{"formula": "Na2Mg(CO3)2", "sg": "R-3", "xc": "optB86b-vdW, Reuss's bound, as under hydrostatic pressure", "bulk modulus [GPa]": 70, "experiment": "bulk modulus 71.1 GPa (single crystal, synchrotron single-crystal XRD in a diamond-anvil cell to 13.7 GPa)"}
{"formula": "tetragonal lithium yttrium fluoride (LiYF₄)", "sg": "I4₁/a, No. 88", "xc": "vdW-DF-cx", "bulk modulus [GPa]": 82, "experiment": "bulk modulus 81 GPa (Voigt average of ultrasonic elastic constants)"}
{"formula": "orthorhombic RhCeAs", "sg": "Pnma, No. 62", "xc": "vdW-DF3-opt2, Reuss's bound, as under hydrostatic pressure", "bulk modulus [GPa]": 90, "experiment": "bulk modulus 70 GPa (250 K, synchrotron powder XRD in a diamond anvil cell to 2.5 GPa)"}
{"formula": "CuSe3Br", "sg": "Pmna", "xc": "vdW-DF3-opt2, Reuss's bound, as under hydrostatic pressure", "bulk modulus [GPa]": 18}
{"formula": "orthorhombic barium magnesium tetrafluoride (BaMgF₄)", "sg": "Cmc2₁, No. 36", "xc": "optB86b-vdW, Reuss's bound, as under hydrostatic pressure", "bulk modulus [GPa]": 56, "experiment": "bulk modulus 60.65 GPa (orthorhombic, 293 K, adiabatic, Hill average of measured single-crystal constants, ultrasonic pulse)"}
{"formula": "orthorhombic PbAlO₄B", "sg": "Pnma, No. 62", "xc": "BLYP, Reuss's bound, as under hydrostatic pressure", "bulk modulus [GPa]": 57}
{"formula": "monoclinic indium orthoniobate (InNbO₄)", "sg": "P2/c, No. 13", "xc": "vdW-DF3-opt2", "bulk modulus [GPa]": 169, "experiment": "bulk modulus 179 GPa (wolframite)"}
{"formula": "monazite cerium orthophosphate", "xc": "revPBE+D3", "bulk modulus [GPa]": 109, "experiment": "bulk modulus 121 GPa (polycrystal)"}
{"formula": "monoclinic Sn₅Cu₆", "sg": "C2/c, No. 15", "xc": "BLYP", "bulk modulus [GPa]": 60, "experiment": "bulk modulus 84.4 GPa (ultrasonic pulse-echo)"}
{"formula": "tetragonal cerium(III) vanadate", "sg": "I4₁/amd, No. 141", "xc": "r²SCANh, Reuss's bound, as under hydrostatic pressure", "bulk modulus [GPa]": 117, "experiment": "bulk modulus 118.9 GPa (zircon, high-pressure powder XRD)"}
{"formula": "CdI2-type cobalt dibromide", "xc": "HSE06+D3, Reuss's bound, as under hydrostatic pressure", "remark": "D3 may have made this false; near a switch in D3", "bulk modulus [GPa]": 25, "experiment": "bulk modulus 24.9 GPa"}
{"formula": "scheelite-type calcium molybdenum oxide", "sg": "I4₁/a, No. 88", "xc": "r²SCAN+D3", "bulk modulus [GPa]": 88, "experiment": "bulk modulus 82 GPa (high-pressure X-ray diffraction)"}